How well do first-principles methods describe Rb2MnCl4 (I4/mmm)?

### Lattice constant c
| source | value | notes |
|---|---|---|
| experiment | 16.18 Å | K2NiF4 type, X-ray powder diffraction |
| experiment | 16.172 Å | K2NiF4 type, X-ray powder diffraction |
| DFT (PBEsol) | 15.99 Å | calculated |
| HSE06 hybrid DFT | 16.28 Å | calculated |

### Volume
| source | value | notes |
|---|---|---|
| experiment | 29.40 Å³/atom | diffraction |
| MACE-MPA-0 (machine-learned potential) | 30.48 Å³/atom | calculated |
| HISS | 29.68 Å³/atom | calculated |
| r2SCAN+U | 29.71 Å³/atom | calculated |
| DFT (PBE) | 30.19 Å³/atom | calculated |
| r2SCAN meta-GGA | 29.28 Å³/atom | calculated |
| HSE06 hybrid DFT | 30.06 Å³/atom | calculated |
| r2SCAN+U+rVV10 | 28.92 Å³/atom | calculated |
| r2SCAN+rVV10 | 28.49 Å³/atom | calculated |
| DFT-LDA | 26.42 Å³/atom | calculated |
| DFT (PBEsol) | 28.1 Å³/atom | calculated |

### Density
| source | value | notes |
|---|---|---|
| experiment | 2.96 g/cm³ | K2NiF4 type, pycnometry |
| experiment | 2.97 g/cm³ | K2NiF4 type, immersion |
| r2SCAN+rVV10 | 3.06 g/cm³ | calculated |
| r2SCAN meta-GGA | 2.96 g/cm³ | calculated |
| HSE06 hybrid DFT | 2.902 g/cm³ | calculated |
| DFT (PBE) | 2.89 g/cm³ | calculated |
| r2SCAN+U+rVV10 | 3.02 g/cm³ | calculated |
| DFT (PBEsol) | 3.067 g/cm³ | calculated |
| r2SCAN+U | 2.93 g/cm³ | calculated |

### Electronic dielectric constant
| source | value | notes |
|---|---|---|
| experiment | 3.2 | K2NiF4 type, along c, 300 K, far-infrared reflectivity |
| experiment | 2.6 | K2NiF4 type, in the basal plane, 80 K, far-infrared reflectivity |
| r2SCAN+U+rVV10 shifted to the HSE06 gap | 2.76 | calculated |

### Néel temperature
| source | value | notes |
|---|---|---|
| experiment | 57 K | roughly, by neutron diffraction |
| r2SCAN+U+rVV10 fit to orders, Monte Carlo | 49 K | calculated |
| r2SCAN+U+rVV10 | 49 K | calculated |
| r2SCAN+U fit to orders, Monte Carlo | 43 K | calculated |

### Lattice constant a
| source | value | notes |
|---|---|---|
| experiment | 5.051 Å | K2NiF4 type, X-ray powder diffraction |
| experiment | 5.049 Å | K2NiF4 type, X-ray powder diffraction |
| experiment | 5.05 Å | K2NiF4 type, listed as low-temperature structure |
| DFT (PBEsol) | 4.99 Å | calculated |
| HSE06 hybrid DFT | 5.084 Å | calculated |